Simulation summary

Formula & Space group & System & Theory & Remark & Result & observed \\
\hline
CuCd(SeO₃)₂ & P2₁/c, monoclinic & - & B3LYP & in its own antiferromagnetic order & net spin moment 0.0 μB per atom & - \\
Be₃Al₂Si₆O₁₈ beryl & - & - & AM05 & - & elastic modulus C33 270 GPa; elastic modulus C44 60.6 GPa; elastic modulus C66 82.9 GPa & C33 277.6 GPa (beryl, single crystal, 298 K), C44 66.1 GPa (hexagonal, single crystal, 298 K), C66 97.25 GPa (beryl) \\
cubic cobalt(II) oxide & Fm-3m, cubic & - & BEEF-vdW & - & mean atomic volume 10 A^3/atom & volume 9.71 Å³/atom (diffraction) \\
Ba₆BiB₃S₁₂ & P2₁/c, monoclinic & r2SCAN+rVV10 optimized structure & r2SCAN0 & - & calculated direct band gap 4.38 eV & - \\
SnGeS₃ & P2₁/c, monoclinic & - & r2SCAN+rVV10 & - & mean atomic volume 24 A^3/atom & volume 24.47 Å³/atom (diffraction) \\
CeTe₃ (cerium tritelluride) & Cmcm, orthorhombic & - & BLYP & it relaxed far from the starting structure & a-axis lattice constant 4.505 Å; b-axis lattice constant 37.599 Å; lattice parameter c 4.559 Å & b = 26.02 Å (single crystal, X-ray diffraction, on the paper's own axes) \\
Li₂SO₄·H₂O & P2₁, monoclinic & - & rVV10 & - & ΔEf -1.7 eV per atom & formation enthalpy -411.57 kcal/mol for Li2SO4(H2O), or -1.7847 eV/atom (298 K) \\
PbBiO₂Cl & Cmcm, orthorhombic & - & rVV10 & - & ΔEf -1.5 eV per atom & - \\
hcp chromium monohydride & - & - & revPBE+D3 & - & net spin moment 0.0 μB per atom & - \\
YB₆ (yttrium hexaboride) & Pm-3m, cubic & - & LAK & - & elastic modulus C33 480 GPa; elastic modulus C44 37.1 GPa; elastic modulus C66 37.1 GPa & - \\
Ba2YInSe5 & Cmc21 & on the r2SCAN+rVV10 structure & r2SCAN0 & - & calculated direct band gap 2.96 eV & band gap 2.31 eV (powder, diffuse reflectance) \\
chrysoberyl (beryllium aluminate) & - & - & HSEsol & - & calculated direct band gap 8.48 eV & band gap 9.0 eV (chrysoberyl, single crystal) \\
7M-calcium pyrotantalate & - & - & PBE & - & calculated bandgap energy 3.3 eV & - \\
B1 lanthanum monotelluride & - & - & PBE & - & ΔEf -1.6 eV per atom & formation enthalpy -279.2 kJ/mol (298 K, Knudsen effusion mass spectrometry) \\
Th₃Si₂ & P4/mbm, tetragonal & - & BEEF-vdW & - & a-axis lattice constant 7.855 Å; lattice parameter c 4.163 Å & a = 7.835, c = 4.154 Å (diffraction) \\
rocksalt sodium fluoride & - & - & revPBE & - & static εr 6 & static permittivity 5.08 (298 K, at 5 kHz) \\
Cr3Si & Pm-3n & - & MS2 & - & spin contribution to the Cr magnetic moment 0.00 μB & - \\
lime (calcium oxide) & - & r²SCAN-relaxed geometry & QSGW with the vertex & - & calculated direct band gap 7.77 eV & smallest direct gap 6.88 eV (NaCl structure, 2 K, at X) \\
ilmenite-type manganese titanate & - & - & HSE06 & without LO-TO splitting & highest Γ-point phonon frequency 700 cm^-1 & highest zone-centre phonon 684 cm⁻¹ (ilmenite, ceramic, 300 K, Raman spectroscopy) \\
PdIn & Pm-3m, cubic & - & B3LYP & - & mean atomic volume 18 A^3/atom & - \\
ZnIn2Te4 & I-4 & on the r2SCAN+rVV10 structure & r2SCAN0 & - & calculated direct band gap 2.60 eV & smallest direct gap 1.87 eV (reflectivity) \\
Ba₂HgS₅ & Pnma, orthorhombic & - & LAK & - & calculated direct band gap 2.09 eV & - \\
brucite magnesium hydroxide & P-3m1, trigonal & - & BLYP, Reuss's bound, as under hydrostatic pressure & - & K0 15 GPa & bulk modulus 41.5 GPa (brucite, 298 K) \\
alpha-potassium bifluoride & - & - & BEEF-vdW & without LO-TO splitting & highest Γ-point phonon frequency 1286 cm^-1 & highest zone-centre phonon 1450 cm⁻¹ (infrared absorption between 90 and 293 K) \\
PtTe & R-3m, rhombohedral & - & revTPSS & - & mean atomic volume 23 A^3/atom & volume 22.65 Å³/atom (diffraction) \\
hexagonal Mn₅Si₃ & P6₃/mcm, hexagonal & - & PBEsol & - & spin contribution to the Mn magnetic moment 1.75 μB & ordered moment 2.3 μB (for Mn, the largest of the sites' moments) \\
C15 GdFe₂ & - & - & r2SCAN+D3 & - & spin contribution to the Gd magnetic moment 7.60 μB; spin contribution to the Fe magnetic moment 2.62 μB & - \\
GdAl₂ & Fd-3m, cubic & - & PBEsol & - & K0 81 GPa & bulk modulus 75.3 GPa \\
CsSbS₂ & P2₁/c, monoclinic & - & PBEsol & - & mean atomic volume 32 A^3/atom & volume 32.64 Å³/atom (diffraction) \\
KB6 & Pm-3m & - & PBE & - & mean atomic volume 11 A^3/atom & - \\
Ca₃Fe₂Si₃O₁₂ garnet & - & - & r2SCAN0 & - & K0 165 GPa & bulk modulus 157 GPa (andradite garnet, adiabatic) \\
NdScO₃ (neodymium scandate) & Pnma, orthorhombic & - & AM05 & - & mean atomic volume 13 A^3/atom & volume 12.91 Å³/atom (diffraction) \\